formula & symmetry & case & functional & remark & result & expt. \\
\hline
Ag$_2$CuSn & Pmm2 & - & DFT-PBE & - & mean density of states in a window of roughly ±0.2 eV centred on E$_F$ 0.279 states/eV per atom & - \\
ThHg$_2$ & P6$_3$/mmc & -2.4% biaxial strain in the (10-10) plane & DFT-PBEsol & - & mean density of states in a window of roughly ±0.2 eV centred on E$_F$ 0.664 states/eV per atom; average in-plane stress (σ$_{xx}$ + σ$_{yy}$)/2 (tensile > 0) -2.509 GPa & - \\
Pd$_2$Au$_3$Cd$_2$Si$_3$ & P2/m & - & DFT-PBE & doubtful & mean density of states in a window of roughly ±0.2 eV centred on E$_F$ 0.352 states/eV per atom & - \\
Ge$_{15}$Si & Pm & - & HSEsol & - & theoretical E$_g$^dir 0.565 eV & - \\
zinc-blende cadmium monosulfide & F$\bar{4}$3m & - & PET-OMAD-S+D3(BJ) (machine-learned potential) & - & VRH shear modulus G 15.34 GPa; E$_{VRH}$ 42.66 GPa; elastic stiffness coefficient c$_{11}$ 75.60 GPa; elastic stiffness coefficient c$_{12}$ 59.41 GPa; elastic stiffness coefficient c$_{44}$ 23.50 GPa & CdS (P63mc): shear modulus 15 GPa, Young's modulus 45 GPa \\
SnMoS$_4$ & Cm & - & optB88-vdW & - & mean density of states in a window of roughly ±0.2 eV centred on E$_F$ 0.333 states/eV per atom & - \\
vanadium(III) nitride & Fm$\bar{3}$m & - & DFT (LDA) & - & mass per unit volume 6.524 g/cm³; average nearest-neighbour interatomic distance 2.022 Å; a-axis lattice constant 4.044 Å; V-site bond length averaged over the 6 nearest neighbours 2.022 Å & density 6.04 g/cm³ (B1 rock-salt, directly measured, not X-ray), a = 4.126 Å (cubic face-centred (γ), X-ray diffraction) \\
NiCo2SiGe & P3m1 & +4.5% shear strain between [11-20] and [0001] & DFT-PBEsol & - & average nearest-neighbour interatomic distance 2.316 Å; minimum first-shell coordination distance d$_{min}$ of Co 2.184 Å; maximum first-shell bond length around cobalt 2.559 Å & - \\
stannite copper zinc tin selenide & - & - & DFT (r2SCAN) & - & volume per atom 23.1 A^3/atom & volume 22.93 Å³/atom (diffraction) \\
FeRhAl$_2$ & Fm$\bar{3}$m & - & DFT-PBEsol & - & B$_0$ 201 GPa & - \\
Cs$_6$OBr$_4$ & R$\bar{3}$c & - & LAK & doubtful: it includes the strain energy of another functional's geometry & formation energy from the elements -1.90 eV atom⁻¹ & - \\
Cu$_4$AlGa$_3$O$_8$ & P$\bar{3}$m1 & +2.4% biaxial strain in the (0001) plane & DFT-PBE & - & out-of-plane strain normal to (0001) -0.934 % & - \\
Ti5AlI2 & I4/mmm & -3% uniaxial strain along [001] & DFT (LDA) & doubtful: the average over energy may be far from the value at the Fermi level itself, and can even change the other way & mean density of states in a window of roughly ±0.2 eV centred on E$_F$ 1.039 states/eV per atom & - \\
MnZn3 & Pm-3m & - & DFT-PBEsol & not the ground state & elastic stiffness coefficient c$_{12}$ 77.54 GPa; elastic stiffness coefficient c$_{44}$ 80.81 GPa; largest atomic spin magnetic moment 2.629 μB; Poisson's ratio ν$_H$ in the Hill approximation 0.257; v$_L$ (polycrystal) 4.782 km/s; isotropic aggregate V$_S$ 2.736 km/s & MnZn3 (α): ordered moment 2.5 μB (for Mn, neutron diffraction) \\
HfZrTiN$_3$ & P3m1 & -0.8% biaxial strain in the (0001) plane & DFT (r2SCAN) & - & out-of-plane strain normal to (0001) 0.582 % & - \\
SnBi$_2$S$_2$Te$_2$ & I$\bar{4}$m2 & - & PET-MAD-S 1.6 (machine-learned potential) & - & volume per atom 29.8 A^3/atom & - \\
LiAg2PS4 & I-42m & - & PET-OMat-S (machine-learned potential) & - & formation energy from the elements -0.44 eV atom⁻¹ & - \\
AuPd2Ge & Fm-3m & - & PET-OMat-S (machine-learned potential) & - & elastic stiffness coefficient c$_{11}$ 137.4 GPa; elastic stiffness coefficient c$_{12}$ 136.9 GPa; elastic stiffness coefficient c$_{44}$ -0.78 GPa & - \\
YGaN$_2$ & R$\bar{3}$m & - & DFT-PBEsol & - & Debye temperature from elastic constants 387.3 K & - \\
HAlO2 & Pa-3 & - & DFT-PBE & - & theoretical bandgap energy 5.50 eV & - \\
CSi$_3$O$_8$ & C2/m & - & DFT (LDA) & - & reciprocal of the direction-averaged inverse hole effective mass 1.438 m_0 & - \\
K$_2$ClBr & Cm & - & DFT (r2SCAN) & - & mass per unit volume 2.397 g/cm³; average nearest-neighbour interatomic distance 3.190 Å; a-axis lattice constant 15.80 Å; lattice constant b 9.121 Å; cell length c 7.895 Å; conventional unit cell angle β 109.5 deg & - \\
Na$_2$MgC$_2$O$_6$ & R$\bar{3}$ & at 7.5 GPa & DFT-PBE & without LO-TO splitting & highest-frequency Γ mode without LO–TO splitting 1448 cm⁻¹ & - \\
CdI2-type platinum(IV) selenide & - & - & PBE+D3(BJ) & - & density of states at the Fermi energy 0.255 states/eV per atom; mean carrier speed at the Fermi energy 4.037 10⁵ m/s; VRH shear modulus G 44.46 GPa; E$_{VRH}$ 110.4 GPa; elastic stiffness coefficient c$_{11}$ 193.5 GPa; elastic stiffness coefficient c$_{12}$ 61.72 GPa & - \\